Computed values

| Compound | Space group | System | Functional | Remark | Result | lab value |
|---|---|---|---|---|---|---|
| CoF6Sc | R-3 | - | PBEsol+DMFT | - | largest lasting magnetic moment of any d shell in the paramagnetic regime 3.815 μB; maximum short-time (τ = 0) d-shell moment 3.837 μB | - |
| HfPt2Se3Te3 | P3m1 | - | r2SCAN+rVV10 | - | density of states within about 0.2 eV of the Fermi energy 0.228 states/eV per atom | - |
| C12H10Cl2CdN2O4 | P-1 | - | mBJ | doubtful | hole eff. mass (directional harmonic avg.) 2.432 m0 | - |
| erbium phosphide (ErP) | Fm-3m | +1.2% biaxial strain in the (110) plane | WC | not the ground state | calculated band gap Eg 0.00 eV | - |
| AsBaSb | P2_1/m | -0.5% uniaxial strain along [001] | r²SCAN | - | longest Sb–neighbour distance in the first coordination sphere 2.900 Å; mean strain normal to the load axis 0.131 % | - |
| O1-NiO2 | P-3m1 | - | r2SCAN+D3(BJ) | - | average volume per atom 9.8 Å³/atom | - |
| Fe2GeMn2Sc4Si3 | Pm | -1.5% biaxial strain in the (010) plane | HSE | - | calculated band gap Eg 0.00 eV | - |
| Co5Fe7NiPt | P4mm | - | r²SCAN | - | density of states within about 0.4 eV of the Fermi energy 0.599 states/eV per atom; DOS spin polarization near EF -58.12 %; maximum spin magnetic moment on a single atom 3.109 μB | - |
| Br4Cl2LuY | C2 | -0.75% biaxial strain in the (001) plane | rev-vdW-DF2 | - | calculated lowest direct bandgap 3.715 eV | - |
| Co2Mg2Pb | P4/mbm | - | PBEsol+SOC | - | density of states within about 0.2 eV of the Fermi energy 0.775 states/eV per atom; maximum spin magnetic moment on a single atom 0.580 μB; largest orbital moment magnitude on any atom 0.036 μB | - |
| NbPt3 | P2_1/m | at 15 GPa | SG4 | - | average volume per atom 14.6 Å³/atom | NbPt3 (P21/m) at ambient pressure: volume = 15.35 Å³/atom (diffraction) |
| MnAl2 | P4/mmm | - | MACE-MPA-0 (machine-learned potential) | - | enthalpy of formation -0.22 eV/atom | - |